DFT results

Within HSE06, AgBiSeS (P3m1) (remark: without LO-TO splitting) is found to have a top optical phonon of 288 cm-1.
Cs<sub>3</sub>H<sub>2</sub>F (Immm) was studied in PBEsol (remark: without LO-TO splitting), where its top optical phonon equals 614 cm-1.
W<sub>2</sub>N (P6<sub>3</sub>/mmc) was studied in PBEsol, where its resistivity from phonons at 300 K (in the basal plane) equals 23.00 μΩ cm, its resistivity from phonons at 300 K (along c) equals 19.85 μΩ cm, its electron-phonon coupling constant λ equals 0.610 and its electrons' mean free path at 300 K equals 4.018 nm. In the lab, W2N (β, Fm-3m) shows a resistivity of 71 μΩ cm (298 K).
VWNbO<sub>9</sub> (P3m1) was studied in PET-OMat-S (machine-learned potential), where its lowest optical phonon at the zone centre (negative if imaginary) equals 98.55 cm⁻¹.
Ir<sub>2</sub>HfMg (Fm-3m) was studied in HSE06, where its volume equals 15.9 Å³/atom.
ZnCuSr<sub>2</sub> (R3m) was studied in HSE06 (remark: without LO-TO splitting), where its top optical phonon equals 156 cm-1.
NbPd2 (I4/mmm) was studied in TM, where its density of states within about 0.2 eV of the Fermi level equals 0.716 states/eV per atom and its mean Fermi velocity equals 3.272 10⁵ m/s.
Within SevenNet-l3i5 (machine-learned potential), hexagonal-diamond Ge (P6<sub>3</sub>/mmc) (-1.2% (11-20) biaxial strain) is found to have a volume of 23.6 Å³/atom. As measured, unstrained Ge (Fd-3m) has a volume of 22.63 Å³/atom (diffraction).